DFT (r2SCAN) gives Ni3CdCs4F12 (space group No. 166) (+3.6% (0001) biaxial strain, out-of-plane dimension fixed) a highest spin moment of any atom of 1.754 μB, an E(ε) − E(0) of 12.96 meV/atom and a mean biaxial stress (tension positive) of 3.612 GPa.
CHGNet 0.3.0 (machine-learned potential) predicts that anatase titania (space group No. 141) (-1.5% (001) biaxial strain) has a volume of 11.7 Å³ per atom. In the lab, unstrained TiO2 (I41/amd) shows a volume of 11.17 Å³/atom (diffraction).
DFT (r2SCAN) gives ordered InP0.5As0.5 (space group No. 156) (+3% (0001) biaxial strain, out-of-plane dimension fixed) a mean nearest-neighbour distance of 2.625 angstrom, a shortest In nearest-neighbour distance of 2.586 angstrom and a longest In–neighbour distance in the first coordination sphere of 2.677 angstrom.
DFT-LDA predicts that Ta2Zn4O9 (space group No. 165) (-1.5% (0001) biaxial strain) has a computed lowest direct bandgap of 3.231 eV.
SevenNet-0 (machine-learned potential) predicts that Sn4Cu3Au (space group No. 10) has a frequency of the lowest Γ-point optical mode (negative values denote imaginary frequencies) of 27.93 cm-1.
DFT (r2SCAN) gives bcc titanium a volume of 17.2 Å³ per atom. When it is measured, the volume is 17.68 Å³/atom (298 K, diffraction).
r2SCAN+D3(BJ) gives BiSbTe3 (space group P3m1) (+1.5% uniaxial strain along [11-20]) an E(ε) − E(0) of 1.235 meV/atom and a uniaxial stress (+ tensile, − compressive) of 0.782 GPa.
vdW-DF-cx predicts that white tin (tin) has a near-Fermi-level density of states (DOS, window half-width ≈ 0.2 eV) of 0.482 states/eV per atom and an average Fermi velocity of 12.75 10⁵ m/s.
PBE+D3 predicts that a nanosheet of arsenic(III) telluride (As2Te3) has a conduction band minimum below the vacuum level of 4.21 eV.
optB86b-vdW predicts that TaSiCSn (space group No. 156) has a near-Fermi-level density of states (DOS, window half-width ≈ 0.4 eV) of 0.570 states/eV per atom.
DFT-LDA gives Al8ScEu (space group No. 12) (uniaxial [010] strain of -2.25%) a volume of 18.8 Å³ per atom.
DFT (r2SCAN) predicts that PtCo3GeSi3 (space group No. 6) (with the lattice vectors of Co3NiGeSi3) has a near-Fermi-level density of states (DOS, window half-width ≈ 0.2 eV) of 0.254 states/eV per atom.